DFT results

| Compound | Space group | Case | measured | Functional | Remark | Result |
|---|---|---|---|---|---|---|
| WCrFe4 intermetallic | P-3m1 | - | - | GGA-PBE | - | maximum spin magnetic moment on a single atom 1.260 μ_B |
| Hf3VS8 | P-3m1 | - | - | HSE03 | - | maximum spin magnetic moment on a single atom 1.125 μ_B |
| Rb2MnV2O7 | P-421m | - | - | PBE+U | - | maximum spin magnetic moment on a single atom 4.560 μ_B |
| CsNdO2 (cesium neodymium oxide) | I41/amd | - | - | HSE | - | maximum spin magnetic moment on a single atom 2.875 μ_B |
| Cu2CoSnS4 (copper cobalt tin sulfide) | Fmm2 | (001)-plane biaxial strain: +2% | - | GGA-PBEsol | - | maximum spin magnetic moment on a single atom 1.864 μ_B; strain energy E_s 3.877 meV/atom; average in-plane normal stress (+ tensile, − compressive) 1.712 GPa |
| R-phase BiFeO3 | - | uniaxial [0001] strain of +2%, laterally clamped | BiFeO3 (R3c): ordered moment 3.9 μB (for Fe, give or take 0.2, including the spin that spreads onto neighbouring oxygen, at 5 K, by inelastic neutron scattering, on a single crystal) | PBE+U | - | maximum spin magnetic moment on a single atom 4.131 μ_B |
| Ti2Ni2In intermetallic | P42/mnm | - | - | GGA-PBE | - | maximum spin magnetic moment on a single atom 0.000 μ_B |
| KMnZr2F11 | P-1 | - | - | r²SCAN | - | maximum spin magnetic moment on a single atom 4.650 μ_B |
| VO (vanadium oxide) | R-3m | - | - | GGA-PBE | - | maximum spin magnetic moment on a single atom 2.146 μ_B |
| CrN | I4/mmm | +2.4% biaxial strain in the (001) plane | unstrained CrN (phase not stated): ordered moment 2.36 μB (for Cr, 4.2 K, low-temperature distorted phase, neutron diffraction) | GGA-PBEsol | - | maximum spin magnetic moment on a single atom 2.175 μ_B |
| GaVCGe | P3m1 | at a pressure of 3 GPa | - | revPBE | doubtful | maximum spin magnetic moment on a single atom 1.184 μ_B |
| CoCl2 (cobalt chloride) | - | 2D sheet, in-plane strain: +2.4%, biaxial | - | HSE | - | maximum spin magnetic moment on a single atom 2.690 μ_B |